baddeleyite-type HfO2
functional: PBE
average volume per atom: 11.8 A^3/atom
experiment: volume = 11.53 Å³/atom (diffraction)

hexagonal GaHg3 (#194)
functional: PBE
average volume per atom: 25.0 A^3/atom

rhombohedral Li2NbO6Ta (#146)
functional: WC
average volume per atom: 10.6 A^3/atom

BaSnTe2 (R-3m)
functional: WC
average volume per atom: 36.6 A^3/atom

TiSiO4 (P2)
functional: SevenNet-0 (machine-learned potential)
average volume per atom: 17.0 A^3/atom

trigonal HfO4Si (#149)
functional: PBE
average volume per atom: 23.1 A^3/atom
experiment: HfO4Si (I41/amd): volume = 10.73 Å³/atom (diffraction)

cubic Ba2O6SbV (#225)
functional: PET-OMat-S (machine-learned potential)
average volume per atom: 13.9 A^3/atom

trigonal MoS2Se6W3 (#156), uniaxial strain ε = -2% along [1-100]
functional: GFN1-xTB (tight binding)
average volume per atom: 18.2 A^3/atom

orthorhombic N2O3Zr3 (#36), -0.75% biaxial strain parallel to (001)
functional: r2SCAN
average volume per atom: 14.3 A^3/atom

chalcopyrite-type N2NaP, -0.8% biaxial strain parallel to (001)
functional: PBEsol
average volume per atom: 10.7 A^3/atom
experiment: unstrained N2NaP (I-42d): volume = 10.78 Å³/atom (diffraction)

orthorhombic Hf3Ni2Si3 (#63), +1% biaxial strain parallel to (001)
functional: r2SCAN
average volume per atom: 15.3 A^3/atom
experiment: unstrained Hf3Ni2Si3 (Cmcm): volume = 15.35 Å³/atom (diffraction)

tetragonal HfSi2Ta (#123)
functional: rev-vdW-DF2
average volume per atom: 17.9 A^3/atom